Within GGA-PBE, the (010) surface of Cu2InAlO4 [C2/m] (6.2 Å film) is found to have a calculated smallest direct gap of 0.405 eV. Within PBE0@PBE, the (11-20) surface of MgZnSSe [P3m1] (10.1 Å film) is found to have a calculated smallest direct gap of 4.147 eV. Within HSE06@PBE, a two-dimensional (2D) nanosheet of diantimony tritelluride (Sb2Te3) [Pnma, orthorhombic] (1 layer) is found to have a calculated smallest direct gap of 1.207 eV. Within PBE0@PBE, Ga2AlNP2 [Imm2] is found to have a calculated smallest direct gap of 1.716 eV. orthorhombic sodium borofluoride was studied in GGA-PBEsol, where its calculated smallest direct gap equals 8.222 eV. ZnHgTe2 [R3m, rhombohedral] was studied in HSEsol, where its calculated smallest direct gap equals 0.575 eV. The (010) surface of HfTiO4 [P21212] (10.1 Å film) was studied in rev-vdW-DF2, where its calculated smallest direct gap equals 2.832 eV. Within GGA-PBEsol, SiO2 [C2221] is found to have a calculated smallest direct gap of 5.704 eV. In the lab, SiO2 (P42/mnm) shows an optical gap of 8.75 eV (single crystal, 290 K, optical absorption threshold). WMoS2Se2 [Cm, monoclinic] was studied in optB88-vdW, where its calculated smallest direct gap equals 1.426 eV. When WMoS2Se2 (alloy, P63/mmc) is measured, the optical gap is 1.74 eV (nanostructure, UV-Vis absorbance). A two-dimensional (2D) nanosheet of In2GaSe3 [Cm, monoclinic] (1 layer) was studied in PBE+D3(BJ), where its calculated smallest direct gap equals 1.691 eV. GaAlNP(11-20) [P3m1, trigonal] (5.3 Å film) was studied in GGA-PBEsol, where its calculated smallest direct gap equals 1.234 eV. Within r²SCAN+rVV10, a two-dimensional (2D) nanosheet of TiSn2S3Se3 [R3, rhombohedral] (3 layers) is found to have a calculated smallest direct gap of 0.640 eV. Within HSE06 hybrid DFT, a two-dimensional (2D) nanosheet of Zn2PBr [R3m, rhombohedral] (1 layer) is found to have a calculated smallest direct gap of 1.275 eV. The (10-10) surface plane of lanthanum yttriate (LaYO3) [R32, rhombohedral] (3.5 Å film) was studied in HSE06@PBE, where its calculated smallest direct gap equals 4.805 eV. antifluorite Mg2Ge [Fm-3m] was studied in rSCAN, where its calculated smallest direct gap equals 1.664 eV. Experiment gives Mg2Ge (Fm-3m) a smallest direct gap of 1.64 eV (antifluorite, E0 transition at k = 0, tentative assignment, electroreflectance). Na4SSe(101) [P4/mmm, tetragonal] (3.8 Å film) was studied in HSE06@PBE, where its calculated smallest direct gap equals 3.024 eV.